{"compound": "cobaltic chloride", "space_group": "P3̄1m", "system": "ultrathin sheet, 2-layer", "method": "rVV10", "cleavage energy Ecl [J m-2]": 0.3}
{"compound": "intermetallic AgAl₃(100) surface", "space_group": "Pmmn", "system": "slab thickness = 5.8 Å", "method": "vdW-DF-cx", "remark": "doubtful: it includes the strain energy of another functional's geometry", "surface energy [J m-2]": 1.2}
{"compound": "intermetallic MgZrSn(100) surface", "space_group": "P4/nmm", "system": "slab thickness = 10.2 Å", "method": "DFT-PBEsol", "work function Φ [eV]": 3.9}
{"compound": "intermetallic PdNi₂(101̄0) surface", "space_group": "P3̄m1", "system": "slab thickness = 6.7 Å", "method": "DFT-HSE06", "theoretical E_gap [eV]": 0.0}
{"compound": "Pb₃SSeTe", "space_group": "C2/m", "system": "Cl_S, substituted fraction x = 1/6", "method": "DFT-HSE06", "remark": "doubtful: it includes the strain energy of another functional's geometry", "substitutional energy [eV]": -0.3}
{"compound": "Ti₄N (titanium nitride)", "space_group": "Cmmm", "system": "neutral V_Ti (15-fold site), 30-atom supercell", "method": "HSE12s", "density of electronic states g(E) within roughly 0.4 eV on either side of the Fermi level [states/eV per atom]": 0.594}
{"compound": "intermetallic Pt₂NiAg(112̄0) surface", "space_group": "R3̄m", "system": "slab thickness = 8.2 Å", "method": "DFT-HSE06", "remark": "doubtful: it includes the strain energy of another functional's geometry", "surface energy [J m-2]": 1.7}
{"compound": "BaBr₃CaCl₄Cs₄I", "space_group": "Amm2", "method": "MACE-MPA-0 (machine-learned potential)", "remark": "doubtful: the cell and its end members may not have kept one structure", "excess enthalpy over a mechanical mixture of Amm2 Cs₄Ca₂Cl₄IBr₃ and Amm2 Cs₄Ba₂Cl₄IBr₃ [meV atom⁻¹]": -4.659}
{"compound": "BaSi2", "space_group": "P6/mmm", "system": "Ni substituting for Si, 1 in 24", "method": "DFT-HSE06", "density of electronic states g(E) within roughly 0.4 eV on either side of the Fermi level [states/eV per atom]": 0.369}
{"compound": "TiTaCoRuAl4", "space_group": "Pmm2", "method": "PET-OMat-S (machine-learned potential)", "excess enthalpy over a mechanical mixture of P4mm TiTaCo₂Al₄ and P4mm TiTaRu₂Al₄ [meV atom⁻¹]": -0.147}
{"compound": "Fe3CoPtNi3", "space_group": "P4mm", "method": "v2-sregTM", "density of electronic states g(E) within roughly 0.4 eV on either side of the Fermi level [states/eV per atom]": 0.830, "spin polarisation near the Fermi level [%]": -41.64, "maximum spin magnetic moment on a single atom [Bohr magnetons]": 2.759}
{"compound": "CoFCl", "space_group": "P21/m", "system": "sheet, 1 layer", "method": "r2SCAN+rVV10", "ionization energy [eV]": 6.6}
{"compound": "ClCsK₂O", "space_group": "P4/mbm", "method": "MACE-MPA-0+D3(BJ) (machine-learned potential)", "elastic stiffness coefficient c44 [GPa]": 8.67, "Γ-point frequency of the computational cell's topmost phonon branch [cm-1]": 279.5, "isotropic Poisson ratio (VRH)": 0.289, "polycrystalline longitudinal sound velocity [km/s]": 3.693, "polycrystalline transverse sound velocity [km/s]": 2.010, "ΘD (elastic) [K]": 216.3}
{"compound": "silver tetrabromomercurate(II)", "space_group": "I4̄2m", "method": "DFT-PBEsol", "ΘD (elastic) [K]": 85.75}
{"compound": "Ge₄SSe₃Sn₄Te₄", "space_group": "Pm", "method": "PET-OMAD-S (machine-learned potential)", "atomic volume [Å3/atom]": 26}
{"compound": "CuAl2-type AgIn₂", "system": "Mo_In, substituted fraction x = 1/16", "method": "DFT-r2SCAN", "a [angstrom]": 6.872, "c [angstrom]": 5.638, "average distance from the dopant site to its 15 nearest neighbors [angstrom]": 3.308, "ΔV_atom/V_atom [%]": -1.439}
{"compound": "RhNiP (rhodium nickel phosphide)", "space_group": "P31m", "system": "Se_P (3-fold site), substituted fraction x = 1/9", "method": "DFT-HSE06", "density of electronic states g(E) within roughly 0.4 eV on either side of the Fermi level [states/eV per atom]": 0.236}
{"compound": "MgCd₂Cl₆ (magnesium cadmium chloride)", "system": "neutral V_Cl (next to 1 Cd and 2 Mg) in a sheet, 27-atom supercell", "method": "DFT-HSE06", "remark": "doubtful", "ionization energy [eV]": 5.5}
{"compound": "intermetallic LiScAuAl", "space_group": "F4̄3m", "method": "DFT-r2SCAN", "theoretical E_gap [eV]": 0.5}
{"compound": "Ba4Ge2O", "space_group": "P21/m", "system": "Sn substituting for Ge (site 1 of 2), 1 in 8", "method": "PET-OMAD-S (machine-learned potential)", "substitutional energy [eV]": -0.3}
{"compound": "CaCo2BP", "space_group": "I4mm", "system": "Mn substituting for Co, 1 in 10", "method": "DFT-PBEsol", "substitutional energy [eV]": 0.3}
{"compound": "intermetallic Ti₃IrRh₂(110) surface", "space_group": "P4/mmm", "system": "slab thickness = 8.2 Å", "method": "r2SCAN+D3(BJ)", "theoretical E_gap [eV]": 0.0}
{"compound": "GeNa₂Se₃", "space_group": "P2₁/c", "system": "P_Se (site 2 of 3), substituted fraction x = 1/12", "method": "HISS", "theoretical width of the largest electronic gap close to EF [eV]": 1.855, "theoretical HOMO-LUMO gap [eV]": 1.855, "total magnetic moment per cell [Bohr magnetons]": 1, "maximum spin magnetic moment on a single atom [Bohr magnetons]": 0.432, "experiment": "undoped GeNa2Se3 (P21/c): band gap 2.6 eV (absorption edge in optical transmission)"}
{"compound": "Al₂MgPdPt₂Zr₃", "space_group": "Cm", "system": "neutral Mg_Pt, supercell size: 27 atoms, reference: pure elements", "method": "DFT-HSE06", "remark": "doubtful: it includes the strain energy of another functional's geometry", "formation energy [eV]": 3.2}